Computed values

| crystal | symmetry | case | experimental value | theory | result |
|---|---|---|---|---|---|
| O3-NaCoO2 | R-3m | pressurized to 5 GPa | NaCoO2 (O3-type layered, R-3m) at ambient pressure: a = 2.886, c = 15.587 Å (300 K, hexagonal setting, synchrotron powder XRD) | DFT (PBE) | lattice parameter a 2.901 Å; lattice constant c 15.36 Å; D_calc 5.069 g/cm3; ⟨d_NN⟩ 2.030 Å |
| Ta3As5 | Pmmm | - | - | DFT (r2SCAN) | lattice parameter a 3.266 Å; lattice constant b 4.468 Å; lattice constant c 9.349 Å; D_calc 11.17 g/cm3; ⟨d_NN⟩ 2.723 Å |
| Mn2NCl | P3m1 | +1.2% biaxial strain in the (0001) plane | - | DFT (PBE) | lattice parameter a 3.211 Å; lattice constant c 6.083 Å; D_calc 4.870 g/cm3; ⟨d_NN⟩ 2.006 Å; shortest Cl–neighbor distance in the first coordination shell 2.443 Å; longest center-to-vertex distance in the Cl coordination polyhedron 2.495 Å |
| Sn2Si | Imma | uniaxially strained by +0.5% along [010] | - | DFT (r2SCAN) | lattice parameter a 4.332 Å; lattice constant b 4.402 Å; lattice constant c 18.69 Å; D_calc 4.948 g/cm3; ⟨d_NN⟩ 2.637 Å; shortest Sn–neighbor distance in the first coordination shell 2.638 Å |
| In3Cu5O4 | Cm | - | - | rev-vdW-DF2 | lattice parameter a 5.988 Å; lattice constant b 6.260 Å; lattice constant c 10.33 Å; D_calc 6.231 g/cm3; ⟨d_NN⟩ 1.935 Å; lattice parameter β (conventional cell) 90.76 ° |
| MoSTe | P-3m1 | biaxially strained by -3% in the (0001) plane | - | PBE+D3(BJ) | lattice parameter a 3.219 Å; lattice constant c 13.10 Å; D_calc 7.222 g/cm3; ⟨d_NN⟩ 2.497 Å; shortest S–neighbor distance in the first coordination shell 2.396 Å; longest center-to-vertex distance in the S coordination polyhedron 2.396 Å |
| RuCo2NiSi8 | P4/mmm | - | - | DFT (PBEsol) | lattice parameter a 5.347 Å; lattice constant c 5.530 Å; D_calc 5.276 g/cm3; ⟨d_NN⟩ 2.317 Å |
| hexagonal InGaO3 | P63/mmc | -2% biaxial strain in the (0001) plane | unstrained InGaO3 (P63/mmc): a = 3.31, c = 12.039 Å (database record of J. Inorg. Nucl. Chem. 30) | DFT (PBEsol) | lattice parameter a 3.262 Å; lattice constant c 12.29 Å; D_calc 6.818 g/cm3; ⟨d_NN⟩ 1.981 Å; shortest In–neighbor distance in the first coordination shell 2.176 Å; longest center-to-vertex distance in the In coordination polyhedron 2.176 Å |
| Ti2S3Se | P3m1 | -1.6% biaxial strain in the (0001) plane | - | PBE+D3(BJ) | lattice parameter a 3.331 Å; lattice constant c 11.69 Å; D_calc 4.005 g/cm3; ⟨d_NN⟩ 2.419 Å; shortest S–neighbor distance in the first coordination shell 2.380 Å; longest center-to-vertex distance in the S coordination polyhedron 2.408 Å |
| ReTcB4 | C2/m | biaxially strained by -1.5% in the (001) plane | - | DFT (PBEsol) | lattice parameter a 15.46 Å; lattice constant b 2.841 Å; lattice constant c 5.020 Å; D_calc 10.37 g/cm3; ⟨d_NN⟩ 1.929 Å; shortest Re–neighbor distance in the first coordination shell 2.196 Å |
| AlCu2InO4 | P-3m1 | biaxially strained by -2.4% in the (0001) plane | - | DFT (PBEsol) | lattice parameter a 2.994 Å; lattice constant c 11.72 Å; D_calc 6.078 g/cm3; ⟨d_NN⟩ 1.899 Å; longest center-to-vertex distance in the Cu coordination polyhedron 1.859 Å; strain component in the direction normal to (0001) 1.186 % |
| AuCu3In2 | P-6m2 | - | - | DFT (PBEsol) | lattice parameter a 4.522 Å; lattice constant c 5.445 Å; D_calc 10.63 g/cm3; ⟨d_NN⟩ 2.596 Å |